Computed values

cubic perovskite CdCsF₃ [#221] by r2SCAN → polycrystalline shear modulus in the Voigt-Reuss-Hill approximation 28.82 GPa, Hill Young's modulus EH 75.43 GPa, elastic stiffness coefficient c11 118.5 GPa, elastic stiffness coefficient c12 39.41 GPa, elastic stiffness coefficient c44 23.27 GPa; vs lab value: shear modulus 28.04 GPa (perovskite (cubic), 298 K, Hill average from single-crystal constants, ultrasonic pulse), C11 107.8 GPa (elastic wave velocities), C12 40.5 GPa (elastic wave velocities), C44 25 GPa (elastic wave velocities)
RuMnO₃ [#161] by PW91 (remark: doubtful: it includes the strain energy of another functional's geometry) → ΔHf -1.28 eV/atom
ordered Mg₀.₅Cd₀.₂₅Zn₀.₂₅O [#123], ε_biax = -0.5% in the (100) plane by PBE (remark: without LO-TO splitting) → highest phonon wavenumber at q = 0 (without LO–TO splitting) 556 cm⁻¹
Hf₂LaKS₆ [#123] by MACE-MPA-0 (machine-learned potential) (remark: doubtful: the cell is unstable against strain in DFT) → polycrystalline shear modulus in the Voigt-Reuss-Hill approximation 31.83 GPa, Hill Young's modulus EH 82.32 GPa, elastic stiffness coefficient c11 130.5 GPa, elastic stiffness coefficient c12 30.30 GPa, elastic stiffness coefficient c13 33.42 GPa, elastic stiffness coefficient c33 141.9 GPa
Pd₂CaP₂ [#139], +3% biaxial strain in (001), no Poisson relaxation by PET-OMat-S (machine-learned potential) → energy relative to the unstrained structure 20.00 meV atom⁻¹, direction-averaged in-plane stress σip (positive for tension) 5.897 GPa
CrPCl [#187], at a pressure of 6 GPa by rev-vdW-DF2 → total magnetic moment per atom 0.75 μ_B/atom
SrCsBr₃ [#1], at a pressure of 4 GPa by HSE06@PBE → calculated band-gap energy 5.63 eV
ScY₂AsN₄ [#25], at a pressure of 2 GPa by PBE → longest N bond length in the first coordination shell 2.372 Å, ΔV/V0 -1.492 %